Relaxed structures from a DFT study of Co on Y's site in YOF (R-3m)

They can include metastable forms and reference structures, such as a clean host or a free molecule. Learned potentials proposed many of the starting structures, and made any amorphous part.

A periodic cell (CoF22O22Y21, charge +3, net moment 3 μB), relaxed in DD-RSH-CAM with forces of up to 0.11 eV/Å left:
66
Lattice="7.5924 -6.5752 0 -7.5924 -2.1917 6.2998 -1.8981 -7.6711 -6.2998" pbc="T T T"
F -0.244 -8.649 -5.321
Y 3.555 -13.015 -4.853
Y -1.903 -9.996 -4.576
Y 1.863 -9.808 -4.515
O -0.014 -10.996 -3.96
O 1.963 -14.15 -3.9
O 3.737 -11.053 -3.92
O -2.26 -7.426 -3.822
O -2.766 -7.164 -2.671
O 5.697 -9.76 -2.354
O -0.074 -13.211 -2.264
O 1.91 -9.787 -2.283
O -1.742 -9.64 -2.228
O -0.137 -6.832 -2.214
Y 5.714 -7.619 -1.793
Y 0.075 -11.027 -1.736
Y -3.873 -10.927 -1.684
Y 3.844 -10.734 -1.683
Y -5.869 -7.811 -1.67
Y 1.973 -7.633 -1.733
Y -0.072 -4.377 -1.695
Co -1.316 -8.025 -1.498
F 2.284 -12.264 -1.173
F -1.95 -11.978 -0.758
F 1.797 -5.51 -0.776
F -4.022 -8.806 -0.663
F 3.841 -8.697 -0.674
F -1.99 -5.258 -0.679
F 0.011 -2.233 -0.655
F -5.815 -11.925 -0.593
F -7.584 -8.844 -0.62
F 0.165 -8.894 -0.544
F -1.841 -7.695 0.345
F 0.132 -11.248 0.575
F 3.665 -4.347 0.605
F -1.936 -14.279 0.676
F 5.785 -7.577 0.713
F -5.823 -7.544 0.681
F 0 -4.374 0.738
F -3.903 -4.303 0.719
F -3.804 -11.033 0.761
F 1.978 -7.598 0.764
Y -1.891 -12.067 1.728
Y -3.764 -8.77 1.679
Y -7.5 -8.697 1.725
Y -1.951 -5.435 1.718
Y 0.025 -8.722 1.779
Y 3.782 -8.748 1.776
Y -5.705 -5.473 1.801
Y 1.845 -5.497 1.78
O -1.842 -9.833 2.204
O -3.783 -6.593 2.228
O 1.843 -9.853 2.313
O -5.687 -9.778 2.283
O -0.092 -6.555 2.285
O -7.629 -6.648 2.408
O -1.874 -3.245 2.35
O -3.771 -8.757 3.96
O -0.02 -8.718 4.033
O -5.724 -5.483 3.991
O -1.998 -5.417 4.013
O -3.874 -2.232 3.966
Y -3.853 -6.565 4.487
Y -0.098 -6.523 4.542
Y -5.756 -3.308 4.546
F -1.983 -7.607 5.552
